Calculated properties

With DFT (LDA), we obtain for Sr3HfMn2O9 (P4mm) (biaxially strained by -2.25% in the (001) plane, cell otherwise fixed) a net magnetic moment μ of 0.01 μ_B/atom. With GW (G0W0 from PBE), we obtain for tetragonal rutile SnO2 a computed band gap of 2.52 eV. As measured, SnO2 (P42/mnm) has a band gap of 3.3 eV (powder, diffuse-reflectance absorption edge). Calculations on Mg2Hg2TeSe3 (R3m) with DFT (PBEsol) (remark: doubtful) yield a shear modulus (VRH average) of 11.72 GPa, an E_Hill of 32.38 GPa, a C11 of 64.89 GPa, a C12 of 40.97 GPa, a C13 of 31.66 GPa and a C33 of 69.80 GPa. With PBE+U, we obtain for KZnMnF6 (Imma) a volume of 15.9 Å³/atom. With DFT (PBEsol), we obtain for Mn3FeNi4 (P4/mmm) (+2% biaxial strain in the (001) plane, other dimensions held) (remark: doubtful) a mean density of states in a window of roughly ±0.2 eV centred on EF of 0.761 states/eV per atom, a spin polarization near EF of -57.48 % and an energy relative to the unstrained structure of 9.495 meV per atom. Calculations on B-Nb2O5 with DFT (PBEsol) yield a lattice parameter a of 12.79 Å, a lattice parameter b of 4.886 Å, a unit-cell parameter c of 5.550 Å, a ρ of 5.255 g/cm³, a mean NN distance of 1.862 Å and a conventional unit cell angle β of 104.4 deg. Measurements on Nb2O5 (C2/c) find a = 12.73 Å (crystal structure determination, on the paper's own axes) and a density of 5.29 g/cm³ (B, X-ray). Calculations on PbCdS2 (R-3m) with DFT (LDA) yield a volume of 22.1 Å³/atom. With HSE06@PBE, we obtain for Ta3NbN4O4 (Cm) (+3% biaxial strain in the (001) plane) a computed band gap of 3.28 eV. Calculations on Hg3Zn2Se2Te3 (R3m) (+2.4% [11-20] uniaxial strain) with DFT (PBE) yield a unit-cell parameter c of 54.55 Å, a ρ of 6.688 g/cm³, a mean NN distance of 2.670 Å, a shortest Se nearest-neighbour distance of 2.483 Å, a longest Se bond length in the first coordination shell of 2.743 Å and an avg. transverse strain εT of -0.773 %. Calculations on CaCd2Zn3O6 (P3m1) with DFT (PBE) yield a volume of 14.8 Å³/atom. With DFT (PBE), we obtain for YPb2TaO6 (Pmm2) a computed band gap of 2.12 eV. Calculations on ordered Cd0.5Hg0.5Br2 (P-4m2) with PBE+D3 yield a ΔEf of -0.82 eV atom⁻¹. With DFT (PBEsol), we obtain for a 2D sheet of CrPS4 (+0.5% in-plane biaxial strain) a mean NN distance of 2.108 Å, a height difference Δz between the highest and lowest atoms of 3.605 Å, a shortest Cr nearest-neighbour distance of 2.363 Å and a longest Cr bond length in the first coordination shell of 2.419 Å. Calculations on ZnCl2 (R-3m) with r2SCAN+D3(BJ)-ATM (remark: doubtful) yield an orientationally averaged effective hole mass (harmonic average) of 1.725 mₑ. Calculations on TiSiC2 (Cm) ((001) biaxial strain, ε = -1.6%) with DFT (PBE) (remark: doubtful) yield an electron effective mass of 1.65 mₑ. Calculations on AlCu2GaO4 (P-3m1) with mBJ yield an electron effective mass of 0.64 mₑ. With DFT (PBEsol), we obtain for AlBNAs (R3m) a C33 of 349.3 GPa and a C44 of 70.64 GPa. With DFT (PBEsol), we obtain for CaH12O6Br2 (P321) (-0.5% [0001] uniaxial strain) a volume of 10.3 Å³/atom. As measured, unstrained CaH12O6Br2 (P321) has a volume of 11.04 Å³/atom (diffraction). Calculations on ZrTi5N6 (C2/m) (-1.2% [010] uniaxial strain) with GFN1-xTB (tight binding) yield an energy relative to the unstrained structure of 0.932 meV per atom and a uniaxial stress σ (positive in tension) of -3.915 GPa. With DFT (PBE), we obtain for Sr2CaHf3O9 (P4/mmm) (pressurized to 4.5 GPa) a computed band gap of 3.81 eV. Calculations on Mn6SnBi (P-6m2) with DFT (PBE) yield a net magnetic moment μ of 1.30 μ_B/atom. Calculations on CdHgS2 (P-4m2) with PBE0 yield a computed smallest direct gap of 1.695 eV. With DFT (PBE), we obtain for TaOsHgZn (P4mm) (at 8 GPa) a mean density of states in a window of roughly ±0.2 eV centred on EF of 0.496 states/eV per atom and a ⟨vF⟩ of 4.520 10⁵ m/s. With PET-OMat-S+D3(BJ) (machine-learned potential), we obtain for MgZnO2 (Cm) (-1.5% biaxial strain in the (001) plane) an energy relative to the unstrained structure of 3.108 meV per atom and an average in-plane stress (tensile positive) of -2.792 GPa. With DFT (PBE), we obtain for ScAl2BN4 (Pm) a volume of 10.4 Å³/atom. Calculations on ZrO2 (P4_2/nmc) (shear strain of +3% between the [001] and [100] directions) with DFT (PBE) yield an electron effective mass of 0.82 mₑ. With PET-OMAD-S+D3(BJ) (machine-learned potential), we obtain for Mg2SnSiN4 (I-4) (+0.8% uniaxial strain along [001]) an energy relative to the unstrained structure of 0.156 meV per atom and a uniaxial stress σ (positive in tension) of 0.553 GPa. Calculations on a 2D sheet of Sb2S3 with DFT (PBEsol) yield an orientationally averaged effective hole mass (harmonic average) of 2.026 mₑ. With DFT (PBE), we obtain for Sc2InN3 (C2/m) (44% unlike-species pairs, C2/m ordering) (remark: doubtful: it includes the strain energy of another functional's geometry) a ΔEf of -1.18 eV atom⁻¹. Calculations on ordered MoS0.5Se1.5 (P-6m2) with PBE+D3(BJ) yield an orientationally averaged effective hole mass (harmonic average) of 1.099 mₑ. With PET-MAD-S 1.6 (machine-learned potential), we obtain for K2Pb2PSb (P3m1) a C44 of 18.15 GPa, a VRH Poisson's ratio of 0.240, a longitudinal wave speed cL in a polycrystal of 2.946 km/s, an aggregate shear-wave velocity VS of 1.724 km/s and an elastic Debye temperature θD of 174.8 K. Calculations on Hf3V2N5 (R-3m) (+1% biaxial strain in the (0001) plane) with DFT (PBEsol) yield a volume of 10.3 Å³/atom.